* ScAlTe2H2 [Pmm2], at 4 GPa: GGA-PBEsol a 3.380 Å, unit-cell parameter b 3.874 Å, cell parameter along the c axis 7.214 Å, ρ 5.786 g/cc, mean nearest-neighbour distance 2.203 Å, min. H–1NN distance 1.820 Å
* InAl<sub>5</sub>P<sub>3</sub>As<sub>3</sub> [Cm]: GFN1-xTB (tight binding) Hill-averaged shear modulus G<sub>H</sub> 26.40 GPa, Young's modulus E in the Hill approximation 69.73 GPa, polycrystalline Poisson's ratio ν (Hill average) 0.321, empirical Vickers hardness estimate 3.987 GPa, longitudinal wave speed c<sub>L</sub> in a polycrystal 5.325 km s⁻¹, transverse elastic wave velocity in the polycrystal 2.737 km s⁻¹
* Zn<sub>2</sub>SeS [P-4m2]: r²SCAN ρ 4.763 g/cc, mean nearest-neighbour distance 2.372 Å, a 3.906 Å, cell parameter along the c axis 5.526 Å, average nearest-neighbor distance at the 4-coordinate Zn site 2.393 Å
* WMoN<sub>2</sub> [P-3m1]: GGA-PBE cell volume per atom 10.1 Å³/atom
* InGa3Se4 [Cm], +2.25% uniaxial strain along [100]: PET-OMAD-S+D3(BJ) (machine-learned potential) cell volume per atom 24.4 Å³/atom
* cubic LaAlO3 [Pm-3m], -2.25% biaxial strain in the (001) plane, other dimensions held: GW (G0W0@PBE) calculated E<sub>g</sub> (direct) 4.679 eV; vs lab value: unstrained LaAlO3 (R-3c): band gap 5.6 eV (single crystal, optical measurement)
* GaInAsSb [P3m1]: RPBE cell volume per atom 30.7 Å³/atom
* Sn4GeS3Te2 [R3m], -1% biaxial strain in the (0001) plane: GGA-PBE cell volume per atom 27.0 Å³/atom
* Ga<sub>8</sub>Se<sub>5</sub>S<sub>3</sub> [Cm]: SevenNet-l3i5+D3(BJ) (machine-learned potential) cell volume per atom 23.4 Å³/atom
* dialuminum trisulfide (Al<sub>2</sub>S<sub>3</sub>) [P-3m1]: PET-OMat-S+D3(BJ) (machine-learned potential) second-order elastic constant C<sub>44</sub> 12.22 GPa, polycrystalline Poisson's ratio ν (Hill average) 0.257
* L10 MnGa [P4/mmm], +1.5% isotropic strain within the (001) plane: MACE-MPA-0 (machine-learned potential) E(ε) − E(0) 2.284 meV atom⁻¹, half-trace of the in-plane stress tensor (compression negative) 1.712 GPa
* Hf<sub>5</sub>TiN<sub>6</sub> [P4/mmm], ε = +2% along [100], all other strain components zero: GGA-PBEsol mean nearest-neighbour distance 2.205 Å, min. Hf–1NN distance 2.138 Å, maximum first-shell Hf–neighbour separation r<sub>max</sub> 2.290 Å
* CuAu-ordered GaAlN2 [P-4m2]: GGA-PBEsol (remark: without LO-TO splitting) maximum zone-center phonon frequency (no LO-TO splitting) 687 cm⁻¹
* 4H-germanium, +1% isotropic strain within the (0001) plane: PET-OMAD-S (machine-learned potential) (remark: without LO-TO splitting) maximum zone-center phonon frequency (no LO-TO splitting) 278 cm⁻¹; vs lab value: unstrained Ge (diamond, Fd-3m): highest zone-centre phonon 300.7 cm⁻¹ (single crystal, 298 K, Raman scattering)
* PbTi2SnO6 [P4mm]: GGA-PBEsol cell volume per atom 13.0 Å³/atom
* Ca<sub>3</sub>Pb [Pm-3m], -1.6% axial strain in the [001] direction: r²SCAN (remark: doubtful) mean density of states in a window of roughly ±0.2 eV centred on E<sub>F</sub> 0.139 states/eV per atom